Simulation summary

Within DFT (LDA), Na3SbAs2Cl2 (No. 42) (at 1.5 GPa) is found to have an atomic volume of 22 Å³/atom. fluorite-type CuAl2 (No. 225) (-3% biaxial strain in the (001) plane, other dimensions held) was studied in EAM (force field) (remark: without LO-TO splitting), where its top zone-centre optical mode equals 374 cm^-1. WHfN2 (No. 156) was studied in DFT-PBE (remark: doubtful: it includes the strain energy of another functional's geometry), where its ΔH_f equals -0.8 eV atom⁻¹. Measurements on GaAs (F-43m) find a volume of 22.59 Å³/atom (diffraction). Within rSCAN, GaAs (No. 194) is found to have an atomic volume of 19 Å³/atom. Nb2Pb3O8 (No. 5) was studied in DFT-PBE (remark: doubtful), where its electron band mass equals 1.10 m0. Mo4S7Se (Pm) (-3% biaxial strain in the (001) plane) was studied in PBE+D3(BJ), where its lattice parameter along the a axis equals 5.315 angstrom, its cell parameter along the b axis equals 3.070 angstrom, its unit-cell edge length c equals 12.31 angstrom, its ρ equals 5.682 g cm⁻³, its avg. NN distance r_NN equals 2.390 angstrom and its minimum first-shell coordination distance d_min of Se equals 2.506 angstrom. TiN (No. 216) was studied in SCAN, where its DOS near E_F (about ±0.2 eV) equals 0.373 states/eV per atom, its average Fermi velocity equals 5.709 10⁵ m/s and its total energy with respect to the NaCl-type structure equals 298.5 meV per atom. In experiments on Si3N4 (P63/m), the electronic permittivity is 4. alpha-Si3N4 was studied in DFT (r2SCAN), where its average high-frequency dielectric constant equals 4.049. Si5C4Ge (No. 156) (at 12 GPa) was studied in MACE-MPA-0 (machine-learned potential), where its atomic volume equals 11 Å³/atom. Within PET-OMat-S (machine-learned potential), MoWN2 (No. 164) (-1.5% uniaxial strain along [1-100]) is found to have an E_strain of 3.508 meV per atom and a uniaxial stress σ (positive in tension) of -7.130 GPa. When RuSi (P213) is measured, the density is 8.25 g/cm³ (FeSi type) and a = 4.701 Å (powder). Within DFT-PBEsol, FeSi-type RuSi is found to have a ρ of 8.325 g cm⁻³, an avg. NN distance r_NN of 2.378 angstrom, a lattice parameter along the a axis of 4.688 angstrom and an avg. NN distance at the Ru site (13 neighbors) of 2.682 angstrom. bcc K was studied in SCAN, where its DOS near E_F (about ±0.2 eV) equals 0.705 states/eV per atom and its average Fermi velocity equals 8.850 10⁵ m/s. Within DFT-PBEsol, PbTiBa2O6 (No. 38) is found to have a ΔH_f of -2.5 eV atom⁻¹. Within DFT-PBE, GaInN2 (No. 156) (+1% uniaxial strain along [11-20]) is found to have an E_strain of 0.773 meV per atom and a uniaxial stress σ (positive in tension) of 1.836 GPa. Within DFT-PBEsol, NiFeTe2 (No. 164) (-3.6% biaxial strain in the (11-20) plane) is found to have a lattice parameter along the a axis of 3.823 angstrom, a unit-cell edge length c of 5.030 angstrom, a ρ of 9.331 g cm⁻³, an avg. NN distance r_NN of 2.510 angstrom, a minimum first-shell coordination distance d_min of Te of 2.508 angstrom and a maximum distance from Te to its first-shell neighbors of 2.623 angstrom. AlB5N6 (R32) (+1.6% uniaxial strain along [11-20], other dimensions held) was studied in PBE+D3(BJ) (remark: doubtful), where its electron band mass equals 1.02 m0. TiHf2GeO8 (No. 8) (+1% biaxial strain in the (001) plane, other dimensions held) was studied in DFT (r2SCAN), where its half-trace of the in-plane stress tensor (compression negative) equals 4.051 GPa. BaSrTe2O6 (Pm) was studied in DFT (r2SCAN), where its computed direct band gap equals 2.174 eV. chalcopyrite MgSiN2 (I-42d) (+0.5% uniaxial strain along [001]) was studied in SCAN (remark: doubtful: the differences between the cells may be largely numerical noise or rounding), where its hole eff. mass (directional harmonic avg.) equals 1.473 m0. Within DFT-PBE, Al3NiRu2 (No. 164) is found to have a DOS near E_F (about ±0.2 eV) of 0.240 states/eV per atom, a direction-averaged Drude plasma frequency of 4.887 eV, a ħω_p,ab of 5.093 eV, a Drude plasma frequency for light polarized along c of 4.447 eV, a directionally averaged resistivity–mean free path product of 15.14 10⁻¹⁶ Ω m² and a (ρλ)_ab of 14.16 10⁻¹⁶ Ω m². Pd3Mg3As4 (No. 215) (+1.6% uniaxial strain along [111]) was studied in DFT-PBEsol, where its DOS near E_F (about ±0.2 eV) equals 0.536 states/eV per atom, its E_strain equals 0.954 meV per atom and its uniaxial stress σ (positive in tension) equals 0.910 GPa. Within DFT-PBEsol, AgNi (No. 65) is found to have an atomic volume of 14 Å³/atom. Within DFT (r2SCAN), HfAu4S4 (No. 121) (remark: doubtful: it includes the strain energy of another functional's geometry) is found to have a ΔH_f of -0.3 eV atom⁻¹. Within DFT-PBE, CsYV2O6 (P4/mmm) is found to have an atomic volume of 12 Å³/atom. Al2YSc2N5 (No. 12) was studied in DFT-PBE, where its ΔH_f equals -1.5 eV atom⁻¹. Cs2PbSnCl6 (P4/mmm) was studied in HSE06@PBE (remark: doubtful: differences from other cells or methods may come from unequal k-meshes, smearings or other settings), where its computed band gap equals 2.0 eV. Within HSEsol, GaAlN2 (No. 156) is found to have a computed band gap of 4.0 eV. Within MACE-MPA-0 (machine-learned potential), NiSi (No. 59) (+2.4% uniaxial strain along [010]) (remark: doubtful: it relaxed to a cell whose proportions differ from the given one's by over 8%) is found to have an E_strain of 1.864 meV per atom and a uniaxial stress σ (positive in tension) of 2.127 GPa. In the lab, Si0.5Ge0.5 (diamond-type random alloy, Fd-3m) shows a highest zone-centre phonon of 490 cm⁻¹ (film, 300 K, Raman scattering). Within vdW-DF-C09, SiGe (No. 194) (remark: without LO-TO splitting) is found to have a top zone-centre optical mode of 244 cm^-1. Ga3P2As (No. 44) was studied in DFT-PBEsol (remark: without LO-TO splitting), where its top zone-centre optical mode equals 370 cm^-1. Within MACE-MPA-0 (machine-learned potential), SnAl2SrO6 (No. 146) is found to have an atomic volume of 11 Å³/atom. In3PAs2 (Imm2) was studied in DFT-PBEsol (remark: without LO-TO splitting), where its top zone-centre optical mode equals 306 cm^-1.